With PBEsol, we obtain for Sc₄Ca₃O₉ (R-3) a V/N of 12.8 Å³ per atom.
Calculations on MnMgSi (P4/nmm) with PBEsol yield a V/N of 15.1 Å³ per atom.
In the lab, NiP (Pbca) shows a volume of 12.72 Å³/atom (diffraction). With LDA, we obtain for NiP (Cmcm) a V/N of 11.5 Å³ per atom.
Calculations on Pt8Sn (I4/mmm) with SOGGA yield a V/N of 15.3 Å³ per atom.
With r2SCAN, we obtain for Fe₅Hf (F-43m) (external pressure of 7.5 GPa) a V/N of 12.8 Å³ per atom.
Calculations on InB4NAs4 (R3m) (+1.2% biaxial strain in the (10-10) plane) with HSE06 yield a V/N of 14.4 Å³ per atom.
With PBEsol, we obtain for AgBSSe (I212121) a V/N of 17.0 Å³ per atom.
Experiment gives unstrained CdSe (P63mc) a volume of 28.05 Å³/atom (diffraction). With PET-MAD-S 1.6 (machine-learned potential), we obtain for NaCl-type cadmium selenide (biaxially strained by -1% in the (001) plane) a V/N of 22.6 Å³ per atom.
With r2SCAN, we obtain for Zn₃Ge₃P₃SbAs₂ (Cm) a V/N of 22.3 Å³ per atom.
With PBEsol, we obtain for Al₃NP₂ (P3m1) a V/N of 16.8 Å³ per atom.
With SCAN0, we obtain for ordered Ga₀.₅Al₀.₅As₀.₅Sb₀.₅ (Pmc2₁) (biaxially strained by -0.5% in the (100) plane) a V/N of 25.2 Å³ per atom.
Calculations on ZnGaAsS (R3m) (+1.5% biaxial strain in the (0001) plane) with MACE-MPA-0 (machine-learned potential) yield a V/N of 22.6 Å³ per atom.
With PBEsol, we obtain for ordered In₀.₅Al₀.₅P₀.₅As₀.₅ (R3m) (external pressure of 3 GPa) a V/N of 23.1 Å³ per atom.
With optB86b-vdW, we obtain for Pt₂TaMgSr (I-4m2) a V/N of 21.5 Å³ per atom.
With r2SCAN, we obtain for ordered In₀.₈Al₀.₂Sb (I-4m2) a V/N of 34.0 Å³ per atom.
With GFN1-xTB (tight binding), we obtain for ordered Ga₀.₂Al₀.₈P (I-4) a V/N of 21.6 Å³ per atom.